Task: estimate the HSE06 result for β-BaB$_4$O$_7$.
Answer: calculated E$_g$^dir 8.54 eV

Q: What does r2SCAN give for Bi1 K1 Pt1 [P2$_1$/m, no. 11]?
A: The enthalpy of formation is -0.4 eV per atom.

Q: What does r2SCAN, with independent particles give for Nb8V2Tc4O7 [P4/mmm]?
A: The thin-film extinction coefficient (k) at λ = 365 nm is 3.08 and the thin-film refractive index (n) at λ = 365 nm is 2.98.

Q: What does PBE0 give for H4 Na2 Pt1 [I4/mmm, no. 139]?
A: The calculated E$_g$^dir is 3.96 eV and the density is 4.42 g cm⁻³.

Task: estimate the a model fitted to full electron-phonon transport (PBEsol, on bands fitted to HSE06's, with spin-orbit coupling) result for HgCdBe2Te4 [I-42m] (carriers: holes).
Answer: maximum p-type power factor (direction-averaged, from a model fitted to full matrix elements) 6.7 μW/(cm K²)

Task: estimate the r2SCAN result for Bi1 O2 [C2/c, no. 15].
Answer: enthalpy of formation -1.1 eV per atom

Q: What does r2SCAN give for N16 W4 Y7 Zr1 [P$\bar{1}$, no. 2]?
A: The mean atomic volume is 15 Å^3/atom.

Q: What does r2SCAN give for the (211) facet of Au1 Ba2 O4 [I4/mmm, no. 139]?
A: The surface energy is 0.8 J/m2.

Task: estimate the r2SCAN result for In3Al5O12 [Ia-3d] (temperature: 300).
Answer: lattice contribution to the thermal conductivity at 300 K, maximized over direction (Boltzmann equation, r2SCAN functional) 3.38 W/(m K), lattice contribution to the thermal conductivity at 300 K (directional average, single isotope per element, r2SCAN + BTE) 3.57 W/(m K), relative weight of four-phonon processes in the scattering of heat-conducting phonons at 300 K (r2SCAN Boltzmann transport) 5.8 %, Λ at κ$_{cum}$/κ$_L$ = 0.5 (r2SCAN phonon BTE, 300 K) 31.9 nm, κ$_{ph}$,a (300 K, r2SCAN BTE) 3.38 W/(m K) and b-axis κ$_l$ at T = 300 K obtained by solving the BTE with the r²SCAN functional 3.38 W/(m K)

Task: estimate the r2SCAN+U result for Cs1 Cu1 O1 [Cmcm, no. 63] (temperature: 300).
Answer: lattice thermal conductivity along the most conductive direction at 300 K (BTE, r2SCAN+U) 2.19 W/(m K), directionally averaged isotopically pure lattice thermal conductivity κ$_{lat}$ at 300 K from the Boltzmann transport equation with r²SCAN+U 1.33 W/(m K), four-phonon scattering fraction for heat-carrying modes at 300 K from the Boltzmann transport equation with r2SCAN+U 20.0 %, phonon mean free path at 50% cumulative lattice thermal conductivity at 300 K (BTE, r2SCAN+U) 5.3 nm, κ$_{ph}$,a (300 K, r2SCAN+U BTE) 1.05 W/(m K) and lattice thermal conductivity along the b axis at 300 K (BTE, r2SCAN+U) 0.73 W/(m K)

Q: What does r2SCAN give for Ca1 Hf2 Sn4 [I4/mmm, no. 139]?
A: The enthalpy of formation is -0.3 eV per atom.

Task: estimate the the Boltzmann equation for a metal (r2SCAN, scaled by Ziman's formula, with PBEsol's spin-orbit correction) result for Y2Bi2Te [P4/nmm] (spin-orbit: if heavy).
Answer: phonon-limited resistivity at 77 K from the Ziman formula (r2SCAN, including any spin-orbit correction) 7.37 uOhm cm

Q: What does r2SCAN+rVV10 give for the (01-11) surface of InBi2 [P-3m1]?
A: The E$_{vac}$ − E$_F$ is 4.1 eV.

In experiments on BaIrO3 (9-layer polytype, C2/m), the saturation moment per atom is 0.006 μB (5 K, magnetisation).
Q: What does r2SCAN give for BaIrO3 [C2/c]?
A: The maximum on-site magnetic moment is 0.64 μ_B, the μ_0M_s is 0.17 T, the absolute value of the spin polarization at E$_F$ is 76 % and the energy by which FM order is favored over the best competing order is 7 meV per magnetic atom.

Q: What does HSE06 give for Al13 Cu3 H10 O26 [R$\bar{3}$m, no. 166]?
A: The calculated E$_g$^dir is 4.00 eV.

Task: estimate the r2SCAN result for F6 Sn1 Ti1 [P1, no. 1].
Answer: bulk modulus 13 GPa